Simulation summary

DFT-LDA run on CaCu2O2 (I41/amd) finished: volume = 12 Å³/atom
DFT (PBEsol) run on ZnVAlO₄ (Imma), ferromagnetically ordered finished: volume = 10 Å³/atom
MACE-MPA-0 (machine-learned potential) run on Co₃Al₂ (P4/mmm) finished: volume = 11 Å³/atom
PET-MAD-S 1.6 (machine-learned potential) run on TaNb₃B₄ (Pm3̄m), uniaxially strained by +0.8% along [110] finished: volume = 12 Å³/atom
r2SCAN meta-GGA run on Ag₂CdSnS₂Se₂ (Ama2) finished: volume = 27 Å³/atom
MACE-MPA-0 (machine-learned potential) run on Tl₂CuCl₂Br₂ (I4/mmm), (110) in-plane biaxial strain of +2% finished: volume = 30 Å³/atom
r2SCAN+D3(BJ) run on AsSe (F4̄3m), at p = 4.5 GPa finished: volume = 27 Å³/atom [experimental value: AsSe (P21/c) at ambient pressure: volume = 26.68 Å³/atom (diffraction)]
DFT (PBEsol) run on V₆NiGe (Pm3̄) finished: volume = 13 Å³/atom
EAM (force field) run on PtCu₅Al₄ (P3m1) finished: volume = 14 Å³/atom
r2SCAN meta-GGA run on ZrAu2Al (Fm-3m) finished: volume = 18 Å³/atom
r2SCAN+D4 run on Ca₂AuP (R3m) finished: volume = 27 Å³/atom
BLYP run on Cd3SSeTe (Imm2) finished: volume = 26 Å³/atom
DFT-LDA run on Hf₆ZnBi₂ (P6̄2m) finished: volume = 21 Å³/atom
r2SCAN meta-GGA run on Zr₂FeIr₂CoAl₂ (P4̄m2), uniaxially strained by +0.5% along [001] finished: volume = 15 Å³/atom
r2SCAN meta-GGA run on ZrMnO₄ (P2₁/c), at p = 1.5 GPa finished: volume = 11 Å³/atom
rev-vdW-DF2 run on SnSeTe (P3m1) finished: volume = 28 Å³/atom
r2SCAN meta-GGA run on Yb₄SiSe₃ (Pmmm) finished: volume = 25 Å³/atom
r2SCAN+D3(BJ) run on 3R-NbS2 (R3m), +1% uniaxial strain along [11-20] finished: volume = 19 Å³/atom
r2SCAN meta-GGA run on MnNiGe (P6₃/mmc), parallel spin alignment (remark: doubtful) finished: volume = 13 Å³/atom
HSE06 hybrid DFT run on AuHg2AlS4 (I-42m) finished: volume = 23 Å³/atom
r2SCAN+rVV10 run on C₆HBr₂N₃O₆ (C2) finished: volume = 14 Å³/atom [experimental value: volume = 14.61 Å³/atom (296 K, diffraction)]
CHGNet 0.3.0 (machine-learned potential) run on TiGa₂ (Cmmm), uniaxially strained by -1.2% along [010] finished: volume = 16 Å³/atom
PET-OMat-S (machine-learned potential) run on BaCaGeS₄ (P2₁/m) finished: volume = 26 Å³/atom
PET-MAD-S 1.6 (machine-learned potential) run on Y₁₀CdAg (Cmmm) finished: volume = 31 Å³/atom
DFT-LDA run on Mo₂STe₃ (P3m1), (0001) in-plane biaxial strain of +3% finished: volume = 23 Å³/atom
r2SCAN+rVV10 run on Nb5W4Mo (P4/mmm) finished: volume = 17 Å³/atom
PET-OMAD-S (machine-learned potential) run on BaAg₂AlSe₄ (I4̄2m) finished: volume = 25 Å³/atom
TM run on CsIBr₆ (P1̄), relaxed from P1 finished: volume = 37 Å³/atom
optB86b-vdW run on SnSi₂ (I4/mmm) finished: volume = 20 Å³/atom
MACE-MPA-0 (machine-learned potential) run on MgLaIrGe₂ (C2) finished: volume = 20 Å³/atom
PBE+U run on Sr₂Fe₂Ti₄O₁₃ (C2/m) finished: volume = 13 Å³/atom
rVV10 run on C₂H₁₂B₂N₂ (P2₁/c) finished: volume = 7 Å³/atom [experimental value: volume = 7.55 Å³/atom (100 K, diffraction)]